Volume: calculated and measured

C7H12O4 (P-1). Calculations give 7.91 Å³/atom with r2SCAN+rVV10. Experiment gives 8.74 Å³/atom (243 K, diffraction).

C7H7IO2 (P21). Calculations give 10.73 Å³/atom with r2SCAN+rVV10. Experiment gives 11.29 Å³/atom (100 K, diffraction).

C16H18 (C2/c). Calculations give 7.94 Å³/atom with r2SCAN+rVV10. Experiment gives 8.36 Å³/atom (123 K, diffraction) and 9.17 Å³/atom (293 K, diffraction).

C4H5N3S (P-1). Calculations give 10.45 Å³/atom with r2SCAN+D3(BJ), 10.48 Å³/atom with rVV10, 10.7 Å³/atom with HSE06+D3(BJ) and 10.34 Å³/atom with r2SCAN+rVV10. Measurements give 10.78 Å³/atom (113 K, diffraction).

2H-TaS2 (P63/mmc). Calculations give 21.05 Å³/atom with BEEF-vdW, 17.89 Å³/atom with LDA, 19.5 Å³/atom with r2SCAN+rVV10, 19.04 Å³/atom with vdW-DF-cx and 19.26 Å³/atom with r2SCAN+D3(BJ). Measurements give 19.18 Å³/atom (diffraction).

C6H13InO3 (P1). Calculations give 9.52 Å³/atom with r2SCAN+rVV10. Measurements give 10.25 Å³/atom (100 K, diffraction).

C4H4N4Cl2 (P21/c). Calculations give 11.34 Å³/atom with r2SCAN+rVV10. Experiment gives 11.97 Å³/atom (293 K, diffraction).

Er2Si2O7 (P21/c). Calculations give 12.48 Å³/atom with r2SCAN+rVV10, 12.62 Å³/atom with HSE and 12.58 Å³/atom with r²SCAN. Experiment gives 12.69 Å³/atom (diffraction).

V5Ge3 (P63/mcm). Calculations give 14.1 Å³/atom with PET-OMat-S (machine-learned potential), 13.6 Å³/atom with GGA-PBEsol, 14.16 Å³/atom with r2SCAN+rVV10, 14.07 Å³/atom with CHGNet 0.3.0 (machine-learned potential) and 14.33 Å³/atom with r²SCAN. Experiment gives 14.23 Å³/atom (diffraction).

Nb4As3 (Cmcm). Calculations give 17.37 Å³/atom with r2SCAN+rVV10, 17.51 Å³/atom with r²SCAN and 17.06 Å³/atom with GGA-PBEsol. In the lab it is 17.33 Å³/atom (diffraction).

MgZn2-type ZrTc2. Calculations give 17 Å³/atom with r²SCAN and 16.65 Å³/atom with GGA-PBEsol. Measurements give 17.01 Å³/atom (diffraction).

monoclinic FePO4 (P21/c). Calculations give 14.04 Å³/atom with HSE, 14.41 Å³/atom with PBE+U and 13.87 Å³/atom with r2SCAN+U. Measurements give 13.69 Å³/atom (295 K, diffraction).

K2Bi(IO3)5 (Aem2). Calculations give 17.06 Å³/atom with r²SCAN. In the lab it is 16.98 Å³/atom (298 K, diffraction).

CeSiO4 (I41/amd). Calculations give 12.71 Å³/atom with r²SCAN, 12.51 Å³/atom with HSE, 12.49 Å³/atom with AFQMC on the volume (with the RPA's size correction and r2SCAN's curve), 12.63 Å³/atom with GGA-PBEsol and 13.02 Å³/atom with GGA-PBE. Measurements give 12.49 Å³/atom (diffraction).

delafossite CuScO2 (R-3m). Calculations give 12.14 Å³/atom with LDA, 12.71 Å³/atom with r²SCAN, 12.61 Å³/atom with GGA-PBEsol, 12.78 Å³/atom with HSE and 12.72 Å³/atom with rigid-ion Morse (force field). In the lab it is 12.75 Å³/atom (diffraction).

Ag3SnP7 (P21/m). Calculations give 20.59 Å³/atom with MACE-MPA-0 (machine-learned potential), 20.07 Å³/atom with r²SCAN, 19.04 Å³/atom with LDA, 19.45 Å³/atom with GGA-PBEsol and 20.18 Å³/atom with PET-MAD-S 1.6 (machine-learned potential). In the lab it is 19.82 Å³/atom (diffraction).